formula, space group, system, functional, remark, result, lab value
ordered MoS0.5Te1.5, No. 26, "two-dimensional crystal, 1-layer-thick film", HSE06@PBE, -, calculated lowest direct bandgap 1.705 eV, -
Ge2Pr2Sn, No. 127, -, DFT-PBEsol, "doubtful: the run may have ended in a false, metastable or unconverged electronic or spin state", E_f -0.74 eV/atom, -
MoSi6W2, No. 12, "Ni_Si defect (next to 2 Mo, 5 Si and 3 W), 1 out of 30", r2SCAN+rVV10, -, electronic density of states near the Fermi level (within about 0.4 eV) 0.258 states/eV per atom, -
(10-10) OZn surface, -, 8.5 Å thick, vdW-DF-cx, -, ionization potential (IP) 5.96 eV, ionisation energy 7.82 eV ((10-10) face)
(111) Pd surface, -, 9.0 Å thick, MACE-MPA-0 (machine-learned potential), -, specific surface energy 1.35 J/m^2, "Pd (fcc, Fm-3m): mean surface energy 2.1 J/m²"
CoSi2, No. 166, "Co_Si (q = 0) defect, biaxially strained by -2.25% in the (111) plane, supercell of 24 atoms, silicon-rich", PET-OMat-S (machine-learned potential), -, energy of formation 2.11 eV, -
Sb2Se2Te, No. 166, "two-dimensional crystal, 3 ML", r2SCAN+rVV10, -, ionization potential (IP) 5.11 eV, -
(111) α-Li2O surface, -, 13.4 Å thick, MACE-MPA-0 (machine-learned potential), -, specific surface energy 0.43 J/m^2, -
MoTaW, No. 156, -, MACE-MPA-0 (machine-learned potential), -, V/N 16.6 Å^3/atom, -
(100) Ruddlesden-Popper CdCl4Rb2 surface, -, 13.0 Å thick, DFT-HSE06, -, ionization potential (IP) 7.06 eV, -
Pb2ZrTiO6, I4mm, -, GW (G₀W₀@PBE), -, calculated bandgap energy 2.91 eV, -
ZnSiO3, Imm2, -, HSE06@PBE, -, calculated largest Eg near the Fermi energy 4.525 eV; calculated electronic gap between occupied and empty levels 4.525 eV, -
AlGaInSb3, No. 44, "In_Ga (q = 0) defect, 30-atom simulation cell, with respect to the elemental phases", r2SCAN+D3(BJ)-ATM, -, energy of formation -0.04 eV, -
CoPt2Cu, Pmmm, -, revPBE, -, electronic density of states near the Fermi level (within about 0.2 eV) 0.869 states/eV per atom; mean Fermi velocity ⟨vF⟩ 3.522 10⁵ m/s; spin polarisation near the Fermi level -56.34 %; largest atomic spin magnetic moment 1.965 Bohr magnetons, -
Si2CGe, P3m1, "(11-20) surface, 3.4 Å film", MS2, -, conduction band minimum below the vacuum level 4.44 eV, -
2H-SiC, P63mc, "(10-10) surface, 10.7 Å film, hydrogen-capped", PET-OMAD-S (machine-learned potential), -, surface energy referenced to the bulk and molecular H2 -0.025 J/m^2, -